First-principles data

According to SOGGA, Mg<sub>2</sub>Nb<sub>2</sub>O<sub>7</sub> (No. 12) has a hole mass (harmonic mean over directions) of 1.507 m_e and a median energy of the optical transitions of 7.747 eV.
At the rev-vdW-DF2 level, α-SnSe (Pnma) shows a hole mass (harmonic mean over directions) of 0.266 m_e. When it is measured, the hole mass is 0.15 m_e (orthorhombic, distorted NaCl).
At the OFR2 level, MgAg<sub>2</sub>SiSSe<sub>3</sub> (No. 8) (remark: doubtful) shows a hole mass (harmonic mean over directions) of 0.807 m_e.
According to r2SCAN meta-GGA, Cd<sub>3</sub>Zn<sub>3</sub>SeTe<sub>5</sub> (No. 156) has a hole mass (harmonic mean over directions) of 0.287 m_e.
At the mTASK level, Sr2ZrHfO6 (Fm-3m) (remark: doubtful) shows a hole mass (harmonic mean over directions) of 1.307 m_e.
According to DFT (PBEsol), Cs4Ca4AsPSb2 (Aem2) (at 1.5 GPa) (remark: doubtful) has a hole mass (harmonic mean over directions) of 1.828 m_e.
According to r2SCAN+D3(BJ), zirconium trisulphide (ZrS<sub>3</sub>) (No. 63) (remark: doubtful) has a hole mass (harmonic mean over directions) of 1.247 m_e. As measured, ZrS3 (P21/m) has a hole mass of 0.49 m_e (along a, nano-ARPES).
According to r2SCAN+D4, C4H11NO2 (P21/c) (at 1.5 GPa) has a hole mass (harmonic mean over directions) of 1.399 m_e.
At the mTASK level, BeCdHgS<sub>3</sub> (No. 156) shows a hole mass (harmonic mean over directions) of 0.558 m_e.
At the AM05 level, Mg<sub>2</sub>Pb<sub>2</sub>Zn<sub>3</sub>S<sub>7</sub> (No. 8) shows a hole mass (harmonic mean over directions) of 1.346 m_e.
At the r2SCAN+D3(BJ) level, HgGaBr<sub>4</sub> (No. 2) shows a hole mass (harmonic mean over directions) of 1.234 m_e.
At the r2SCAN meta-GGA level, Pb2HfTiO6 (Fm-3m) shows a hole mass (harmonic mean over directions) of 0.478 m_e.
At the r2SCAN-L level, Zr<sub>3</sub>TiSe<sub>8</sub> (No. 215) (remark: doubtful) shows a hole mass (harmonic mean over directions) of 0.524 m_e.
At the DFT (PBEsol) level, Na<sub>2</sub>PtO<sub>3</sub> (No. 12) (remark: doubtful) shows a hole mass (harmonic mean over directions) of 1.768 m_e.
At the r2SCAN+D3(BJ) level, C<sub>2</sub>Cl<sub>4</sub>N<sub>3</sub>P (No. 63) (ε = -3% along [001], all other strain components zero) shows a hole mass (harmonic mean over directions) of 1.842 m_e, an energy relative to the unstrained cell of 2.068 meV/atom and a uniaxial stress, positive in tension of -1.291 GPa.
At the DFT (PBEsol) level, Mg<sub>2</sub>RuH<sub>6</sub> (No. 225) (remark: doubtful) shows a hole mass (harmonic mean over directions) of 8.051 m_e.
At the DFT-LDA level, Cs<sub>4</sub>SnO<sub>4</sub> (No. 12) (remark: doubtful) shows a hole mass (harmonic mean over directions) of 3.522 m_e.
According to rev-vdW-DF2, Hf<sub>4</sub>O<sub>4</sub>TeS<sub>3</sub> (No. 107) has a hole mass (harmonic mean over directions) of 0.470 m_e and a median energy of the optical transitions of 5.090 eV.
According to MS1, CIn<sub>4</sub>Cl<sub>6</sub>O (No. 160) (remark: doubtful) has a hole mass (harmonic mean over directions) of 0.871 m_e.
According to DFT-LDA, LiCa2AgCl6 (R3) (remark: doubtful) has a hole mass (harmonic mean over directions) of 3.182 m_e.
At the BLYP+D3 level, SrBi<sub>2</sub>O<sub>4</sub> (No. 12) shows a hole mass (harmonic mean over directions) of 2.132 m_e.
According to rVV10, CClN (No. 160) has a hole mass (harmonic mean over directions) of 1.728 m_e, a shear modulus (Hill average) of 5.80 GPa, a Young's modulus (Hill average) of 15.06 GPa, an elastic constant C11 of 15.91 GPa and an elastic constant C12 of 6.84 GPa.
According to GLLB-SC, InAl5As3P3 (P3m1) has a hole mass (harmonic mean over directions) of 0.326 m_e.
According to v2-sregTM, In<sub>2</sub>Hf<sub>2</sub>O<sub>7</sub> (No. 12) (at the lattice parameters of Ga<sub>2</sub>Hf<sub>2</sub>O<sub>7</sub>) (remark: doubtful) has a hole mass (harmonic mean over directions) of 1.651 m_e.
According to r2SCAN+D3(BJ), KHS (Pmm2) (remark: doubtful) has a hole mass (harmonic mean over directions) of 0.992 m_e.
According to DFT (PBEsol), AlSnO3 (P-31m) has a hole mass (harmonic mean over directions) of 0.482 m_e, a shear modulus (Hill average) of 46.38 GPa, a Young's modulus (Hill average) of 121.8 GPa, an elastic constant C11 of 236.6 GPa and an elastic constant C12 of 77.86 GPa.
According to r2SCAN meta-GGA, Na2Sb2SeS3 (C2/m) has a hole mass (harmonic mean over directions) of 1.023 m_e and an energy relative to the Pm order of -1.529 meV/atom.
At the DFT-LDA level, NaSnF<sub>2</sub>Cl (No. 11) (remark: doubtful) shows a hole mass (harmonic mean over directions) of 1.594 m_e.
At the DFT (PBEsol) level, WMoO6 (Cmmm) (remark: doubtful: the gap is so narrow that the bands may be inverted) shows a hole mass (harmonic mean over directions) of 1.893 m_e.
According to TASK, Al3SbO7 (R3m) has a hole mass (harmonic mean over directions) of 2.572 m_e.
According to r2SCAN+rVV10, PdS<sub>6</sub>Br<sub>2</sub> (No. 2) has a hole mass (harmonic mean over directions) of 1.285 m_e.
At the DFT-LDA level, K<sub>4</sub>Cu<sub>2</sub>AsSb (No. 38) (ε = -3% along [100], all other strain components zero) shows a hole mass (harmonic mean over directions) of 1.491 m_e.